Simulation summary

compound & symmetry & theory & remark & result & experiment \\
\hline
A15 Mo$_3$Al & - & vdW-DF3-opt2 & - & lattice constant a 4.943 Å & a = 4.95 Å (A15) \\
argyrodite-type Ag$_8$SiS$_6$ & Pna2$_1$ & r²SCAN & it relaxed far from the starting structure & lattice constant a 15.082 Å; lattice constant b 7.466 Å; lattice constant c 10.564 Å & a = 15.024, b = 7.428, c = 10.533 Å (diffraction, on the paper's own axes) \\